Q: What does PET-OMAD-S (machine-learned potential) give for In2HfSiO7 (Cm) (-0.8% uniaxial deformation along [001])?
A: The mean atomic volume is 13.5 Å^3/atom.

Task: estimate the HSE12s result for BSc3N4 (Imm2).
Answer: calculated lowest direct bandgap 2.822 eV

Task: estimate the r²SCAN result for FeNi5 (P-62m).
Answer: compression modulus 214 GPa

Task: estimate the LDA result for KNaMnH6 (F-43m).
Answer: maximum local spin moment 2.979 μ_B

Q: What does HSE06 give for InAl4N4As (I-4)?
A: The calculated lowest direct bandgap is 2.788 eV and the hole effective mass mh* harmonically averaged over directions is 1.875 m0.

Q: What does GGA-PBEsol give for GaSb (biaxial ε∥ = -2.4%, (001) plane) (remark: without LO-TO splitting)?
A: The maximum zone-center phonon frequency (no LO-TO splitting) is 230 1/cm.
In experiments on GaSb (F-43m), the highest zone-centre phonon is 226 cm⁻¹ (by Raman scattering, on a bulk sample).

Q: What does GGA-PBEsol give for chalcopyrite ZnSiP2 (I-42d) (-0.8% biaxial strain in the (110) plane)?
A: The calculated energy gap is 1.07 eV.
As measured, ZnSiP2 (chalcopyrite, I-42d) has a band gap of 2.13 eV (300 K, pseudodirect, undoped).

Q: What does r²SCAN give for Ti2CoNiSi2 (R3m)?
A: The mean atomic volume is 14.5 Å^3/atom.

Task: estimate the GGA-PBEsol result for Co8BC3 (C2/m) (ferromagnetic order) (remark: doubtful).
Answer: magnetization M 0.06 Bohr magnetons per atom

Task: estimate the LDA result for Ti2TaNbNi2Al10 (I4/mmm).
Answer: D(E) averaged from about 0.4 eV below to about 0.4 eV above EF 0.810 states/eV per atom, spin polarisation in the vicinity of the Fermi level 0.38 % and maximum local spin moment 0.289 μ_B

Q: What does MACE-MPA-0 (machine-learned potential) give for ordered Mg0.5Cd0.5Cu2P2 (C2/m)?
A: The lowest optical phonon frequency at Γ (imaginary shown as negative) is 44.20 1/cm.

Q: What does GGA-PBEsol give for YTi2Co3 (P4/mmm)?
A: The mean atomic volume is 14.2 Å^3/atom.

Task: estimate the GGA-PBEsol result for Al7Sb5As2 (R3m) (+1% biaxial strain in the (0001) plane).
Answer: CBM effective mass 0.18 m0

Task: estimate the HSE06 result for Pb (I4/mmm).
Answer: calculated energy gap 0.00 eV
As measured, Pb (phase not stated) has a band gap of 0 eV (a metal, no gap).

Q: What does GGA-PBEsol give for Cu2CdSnTe4 (Aem2)?
A: The D(E) averaged from about 0.4 eV below to about 0.4 eV above EF is 0.334 states/eV per atom, the shear modulus (VRH average) is 14.90 GPa, the aggregate Young's modulus Y (VRH) is 40.56 GPa, the Hill-averaged Poisson ratio is 0.361, the polycrystalline longitudinal elastic wave velocity vl is 3.351 km s⁻¹ and the vt (polycrystal) is 1.563 km s⁻¹.

Task: estimate the r2SCAN+D3(BJ) result for Ga5Al3TeSe7 (P3m1).
Answer: formation enthalpy -0.69 eV per atom

Task: estimate the r2SCAN+SOC result for ordered Nb2WSi1.5Ge0.5 (Amm2).
Answer: calculated energy gap 0.00 eV

Task: estimate the SevenNet-l3i5 (machine-learned potential) result for Ag2Al (I4/mmm).
Answer: mean atomic volume 17.1 Å^3/atom

Task: estimate the BEEF-vdW result for Ag6Si (P4/mmm).
Answer: lowest optical phonon frequency at Γ (imaginary shown as negative) 71.62 1/cm

Q: What does GGA-PBEsol give for W4IrPt3 (Fmm2) (+1.6% uniaxial deformation along [010])?
A: The D(E) averaged from about 0.2 eV below to about 0.2 eV above EF is 0.580 states/eV per atom, the strain energy per atom is 6.786 meV atom⁻¹ and the uniaxial stress (+ tensile, − compressive) is 8.884 GPa.

Q: What does r²SCAN give for TiHgS2 (R-3m)?
A: The mean atomic volume is 22.2 Å^3/atom.

Q: What does PET-OMat-S (machine-learned potential) give for Ru2Al3Ga (C2)?
A: The formation enthalpy is -0.58 eV per atom.

Q: What does PBEsol+SOC give for MnZn13 (C2/m)?
A: The magnetization M is 0.09 Bohr magnetons per atom.

Task: estimate the OFR2 result for VTi2Si3C6 (P3m1) (+2% uniaxial deformation along [11-20]).
Answer: D(E) averaged from about 0.4 eV below to about 0.4 eV above EF 0.296 states/eV per atom, strain energy per atom 3.911 meV atom⁻¹ and uniaxial stress (+ tensile, − compressive) 5.676 GPa

Task: estimate the HISS result for Mn3Pt5 (P2/m) (biaxial ε∥ = +1%, (001) plane).
Answer: D(E) averaged from about 0.4 eV below to about 0.4 eV above EF 0.331 states/eV per atom and maximum local spin moment 4.419 μ_B

Task: estimate the MACE-MPA-0 (machine-learned potential) result for Zn8SeTe7 (Fmm2) (remark: without LO-TO splitting).
Answer: maximum zone-center phonon frequency (no LO-TO splitting) 189 1/cm

Task: estimate the SevenNet-0 (machine-learned potential) result for Ti2NiAl2 (R3m).
Answer: compression modulus 114 GPa

Q: What does HSE06 give for NaZnCdInS4 (P1) (P1-ordered, unlike-pair fraction 80%)?
A: The formation enthalpy is -0.84 eV per atom.

Task: estimate the GGA-PBEsol result for Co3FeNi4 (Cm).
Answer: mean atomic volume 10.5 Å^3/atom

Q: What does OFR2 give for Ni3In2Bi (P6/mmm) (biaxial ε∥ = +0.75%, (0001) plane)?
A: The mean atomic volume is 17.6 Å^3/atom.

Q: What does r²SCAN give for NaHS (P21/m)?
A: The mean atomic volume is 17.0 Å^3/atom.

Task: estimate the LDA result for AgP2VS6 (P2/c).
Answer: D(E) averaged from about 0.4 eV below to about 0.4 eV above EF 0.328 states/eV per atom, spin polarisation in the vicinity of the Fermi level 22.90 % and maximum local spin moment 1.162 μ_B